[WC] Cs3NbAl2C3 (space group P-62m) (remark: doubtful: it includes the strain energy of another functional's geometry): E_form = 0.5 eV atom⁻¹
[rev-vdW-DF2] 1T-tungsten diselenide (space group P-3m1): atomic volume = 21 A^3/atom; vs experimental value: WSe2 (P63/mmc): volume 20.15 Å³/atom (diffraction)
[HSE06@PBE] α-silicon nitride, -1.6% (10-10) biaxial strain: calculated band gap = 5.9 eV; vs experimental value: unstrained Si3N4 (P31c): optical gap 5.6 eV (powder, diffuse reflectance edge)
[MACE-MPA-0 (machine-learned potential)] AuCuSn2 (space group P-31m): atomic volume = 22 A^3/atom
[r²SCAN] HfSnS2Te2, 2D sheet: D(E) averaged from about 0.2 eV below to about 0.2 eV above E_F = 0.237 states/eV per atom
[r²SCAN] Cu6InSn (space group P4/mmm): atomic volume = 14 A^3/atom
[PBE] Pb2CGe (space group P-4m2): atomic volume = 26 A^3/atom
[r²SCAN] WReTe4, 2D sheet: D(E) averaged from about 0.2 eV below to about 0.2 eV above E_F = 0.300 states/eV per atom